Computed values

1. LiInSe2 (P3m1): PET-MAD-S 1.6 (machine-learned potential) volume 26.3 Å^3/atom
2. tetragonal PbZrBa₂O₆ (P4/mmm): PBE volume 15.7 Å^3/atom
3. monoclinic Sn₅Ge₅Si₆ (Cm): PET-OMat-S (machine-learned potential) volume 26.0 Å^3/atom
4. VFe2Al (Fm-3m), +2% biaxial strain in the (110) plane: WC volume 11.6 Å^3/atom
5. monoclinic Ru₂GeSi (P2₁): PBE volume 14.0 Å^3/atom
6. FeNi (Pm-3m): vdW-DF-cx volume 11.2 Å^3/atom; vs observed: FeNi (P4/mmm): volume = 11.49 Å³/atom (diffraction)
7. trigonal Zn₆SSe₃Te₂ (P3m1), at p = 4.5 GPa: PBE volume 23.1 Å^3/atom
8. hexagonal InNi₂, at p = 4 GPa: r2SCAN volume 13.3 Å^3/atom; vs observed: InNi2 (P63/mmc) at ambient pressure: volume = 12.97 Å³/atom (diffraction)
9. rhombohedral Zn₁₇La₂ (R3̄m): SevenNet-0 (machine-learned potential) volume 17.0 Å^3/atom; vs observed: volume = 16.89 Å³/atom (diffraction)
10. tetragonal Al₂WTi (I4/mmm): PBE volume 15.6 Å^3/atom
11. cubic SnGe (F4̄3m): LAK volume 30.6 Å^3/atom
12. monoclinic Al₃InSb₄ (Pm): PET-MAD-S 1.6 (machine-learned potential) volume 30.8 Å^3/atom
13. tetragonal RuSrBaO₄ (I4mm), -1% (001) biaxial strain: PBEsol volume 14.0 Å^3/atom
14. monoclinic Zr₂LiS₄ (C2/m): PBE volume 20.8 Å^3/atom
15. RbLiTa2O6 (Fm-3m), at 2.5 GPa: PET-OMat-S (machine-learned potential) volume 12.8 Å^3/atom
16. monoclinic Zr₂Cu (C2/m): EAM (force field) volume 19.5 Å^3/atom; vs observed: Zr2Cu (I4/mmm): volume = 19.33 Å³/atom (diffraction)